Simulation summary

When ordered Al$_{0.5}$Ga$_{0.5}$N [#156] is calculated with DFT-PBE, the mean atomic volume is 11 Å³ per atom.
When ordered AlAs$_{0.5}$Sb$_{0.5}$ [#156] ((0001) plane strained biaxially by -1%) is calculated with DFT-PBEsol, the mean atomic volume is 26 Å³ per atom.
When MoZrS$_2$ [#25] is calculated with MACE-MPA-0 (machine-learned potential), the mean atomic volume is 16 Å³ per atom.
When Ni3B [Pnma] (at 3 GPa) is calculated with WC, the theoretical band gap E$_g$ is 0.0 eV. In experiments on Ni3B (Pnma) at ambient pressure, the band gap is 0 eV (a metal, no gap).
We ran DFT-PBEsol on CuLiCl$_2$ [#123] and found that its CBM effective mass is 0.29 mₑ.
We ran DFT-PBEsol on Hf$_2$Au$_2$Rb$_2$PN$_3$ [#42] and found that its mass density is 6.701 g/cm3, its nearest-neighbor distance averaged over all atoms is 2.211 Å, its cell parameter a is 6.956 Å, its cell parameter along the b axis is 8.568 Å, its c-axis lattice parameter is 16.55 Å and its Hf-site bond length averaged over the 3 nearest neighbours is 2.022 Å.
We ran revPBE on nickel and found that its elastic stiffness constant C$_{12}$ is 145.4 GPa, its elastic stiffness constant C$_{44}$ is 121.2 GPa, its largest atomic spin magnetic moment is 0.615 μB, its ν (Hill average) is 0.291, its aggregate compressional wave velocity V$_P$ is 5.854 km s⁻¹ and its transverse sound velocity v$_t$ of the polycrystalline aggregate is 3.179 km s⁻¹. Experimentally, Ni (Fm-3m) has a C12 of 147.3 GPa (single crystal, 293 K, adiabatic), a C44 of 124.7 GPa (cubic, single crystal, 298 K), an ordered moment of 0.62 μB (for Ni, neutron scattering), a Poisson's ratio of 0.3 (fcc), a longitudinal speed of sound of 5.81 km/s (298 K) and a transverse speed of sound of 2.96 km/s (293 K, isotropic solid).
When ordered Ga$_{0.75}$Al$_{0.25}$N [#8] (42% unlike-species pairs, Cm ordering) is calculated with revPBE (remark: doubtful: it includes the strain energy of another functional's geometry), the formation energy per atom is -0.7 eV atom⁻¹.